DFT results

Task: estimate the PET-OMAD-S (machine-learned potential) result for ordered Si₀.₅Sn₀.₅ in Imm2.
Answer: cell volume per atom 26.7 Å³/atom

Q: What does DFT (PBE) give for ordered Nb₀.₈Ta₀.₂N in P-6m2 ([0001] axis strained by +2%, remaining dimensions unchanged)?
A: The near-Fermi-level density of states (DOS, window half-width ≈ 0.2 eV) is 0.082 states/eV per atom.

Q: What does AM05 give for Sn in Pm-3m?
A: The cell volume per atom is 27.9 Å³/atom.
Experimentally, Sn (I41/amd) has a volume of 27.06 Å³/atom (298 K, diffraction).

Q: What does DFT (r2SCAN) give for Zr₃NbC₄ in R-3m (biaxially strained by +1% in the (0001) plane)?
A: The strain along the (0001) plane normal is -0.534 %.

Q: What does MACE-MPA-0 (machine-learned potential) give for MnFeOS in Pm?
A: The bulk modulus B is 81 GPa.

Q: What does DFT (PBEsol) give for Zr₃SiC₄ in P-43m?
A: The formation energy per atom is -0.01 eV atom⁻¹.

Task: estimate the SevenNet-l3i5 (machine-learned potential) result for HfSn₃O₈ in C2/m (biaxially strained by +1.6% in the (001) plane).
Answer: cell volume per atom 12.8 Å³/atom

Q: What does revPBE+D3(BJ) give for hexagonal Ag₂O in P-3m1?
A: The elastic modulus C13 is 116.9 GPa, the elastic modulus C33 is 208.7 GPa, the elastic modulus C44 is 45.51 GPa, the Poisson's ratio from the Hill-averaged bulk and shear moduli is 0.383, the aggregate compressional wave velocity VP is 4.077 km s⁻¹ and the vt (polycrystal) is 1.776 km s⁻¹.

Task: estimate the DFT (LDA) result for Ge₅Si₇ in P3m1.
Answer: calculated direct gap Eg,dir 0.426 eV

Task: estimate the GW (G0W0 from PBE) result for 4H-SiC (biaxially strained by +0.75% in the (0001) plane).
Answer: calculated E_gap 3.06 eV
In the lab, unstrained SiC (4H, P63mc) shows a band gap of 3.26 eV (indirect).

Task: estimate the DFT (PBE) result for Na2TaNbO6 in P4/mmm (-4.5% uniaxial strain along [100]) (remark: doubtful).
Answer: CBM effective mass 0.40 m_e

Task: estimate the LDA+U result for T′-La₂CuO₄ in I4/mmm (pressurized to 2 GPa) (remark: doubtful).
Answer: near-Fermi-level density of states (DOS, window half-width ≈ 0.2 eV) 0.156 states/eV per atom

Task: estimate the DFT (PBEsol) result for ordered CdSe₀.₅S₀.₅ in P-4m2.
Answer: cell volume per atom 26.5 Å³/atom

Task: estimate the PET-OMat-S (machine-learned potential) result for In₃BN₄ in Pm.
Answer: min. optical phonon freq. at Γ (imag. as negative) -470.9 cm^-1

Q: What does PBEsol+D3 give for MgCdSn₂O₆ in R3?
A: The hole conductivity effective mass (directional harmonic mean) is 2.172 m_e.

Task: estimate the DFT (LDA) result for AlBN₂ in R3m (biaxially strained by +2% in the (0001) plane).
Answer: hole conductivity effective mass (directional harmonic mean) 0.688 m_e, strain-induced change in total energy 11.63 meV per atom and average in-plane normal stress (+ tensile, − compressive) 11.22 GPa

Q: What does DFT (PBE) give for TiTaSi₂ in P-6m2 (biaxially strained by -2.4% in the (010) plane)?
A: The calculated E_gap is 0.00 eV.

Q: What does DFT (r2SCAN) give for SnHfSi₂O₈ in Cm?
A: The CBM effective mass is 0.43 m_e.

Task: estimate the PET-OMat-S (machine-learned potential) result for Pb₃Se₂Te in C2/m (biaxially strained by +2% in the (001) plane).
Answer: strain-induced change in total energy 5.011 meV per atom and average in-plane normal stress (+ tensile, − compressive) 1.220 GPa

Task: estimate the DFT (r2SCAN) result for Pb2NiWO6 in Fm-3m.
Answer: cell volume per atom 12.5 Å³/atom

Q: What does PW91 give for ordered Ge₀.₇₅Si₀.₂₅ in P3m1 (biaxially strained by -1.5% in the (0001) plane)?
A: The strain-induced change in total energy is 5.826 meV per atom and the average in-plane normal stress (+ tensile, − compressive) is -2.767 GPa.

Q: What does MS2 give for ScGaAl₂N₄ in Cm?
A: The CBM effective mass is 0.27 m_e.

Task: estimate the PET-MAD-S 1.6 (machine-learned potential) result for NbSi₃C₂Ge₂ in P3m1.
Answer: formation energy per atom 0.30 eV atom⁻¹

Q: What does GLLB-SC give for MgZnO2 in R-3m (-2% uniaxial strain along [0001])?
A: The calculated direct gap Eg,dir is 5.346 eV.
When MgZnO2 (alloy, P63mc) is measured, the band gap is 4.5 eV (film).

Q: What does WC give for Ru₂PtAgAl in I4mm (uniaxial [110] strain of +4.5%) (remark: doubtful)?
A: The strain-induced change in total energy is 14.13 meV per atom.

Task: estimate the vdW-DF-C09 result for CdMnSSe in P3m1 (spins alternating (10-11) planes) (remark: doubtful: it includes the strain energy of another functional's geometry).
Answer: energy relative to the FM-initialized state -146.6 meV per Mn atom

Q: What does MACE-MPA-0 (machine-learned potential) give for ZrGe₃Si₂N₈ in Pm?
A: The min. optical phonon freq. at Γ (imag. as negative) is 64.99 cm^-1.

Q: What does PET-MAD-S 1.6 (machine-learned potential) give for pyrite-type HAlO₂ (P213 before optimization)?
A: The total-energy difference E − E_Pa-3 is 0.00 meV per atom.

Task: estimate the MEAM (force field) result for MnFeNi₆ in Fm-3m.
Answer: polycrystalline shear modulus in the Voigt-Reuss-Hill approximation 75.20 GPa, Young's modulus (Voigt–Reuss–Hill average) 197.8 GPa, elastic modulus C11 243.2 GPa, elastic modulus C12 145.9 GPa and elastic modulus C44 100.7 GPa

Task: estimate the PET-OMAD-S (machine-learned potential) result for L12 Pd3Au in Pm-3m (+1% biaxial strain in the (110) plane) (remark: without LO-TO splitting).
Answer: maximum zone-center phonon frequency (no LO-TO splitting) 207 cm^-1

Q: What does SevenNet-0 (machine-learned potential) give for MnFePdNi in P4mm?
A: The formation energy per atom is 0.07 eV atom⁻¹.

Task: estimate the r²SCAN+rVV10 result for Pb₆S₃SeTe₂ in C2/m.
Answer: calculated direct gap Eg,dir 0.804 eV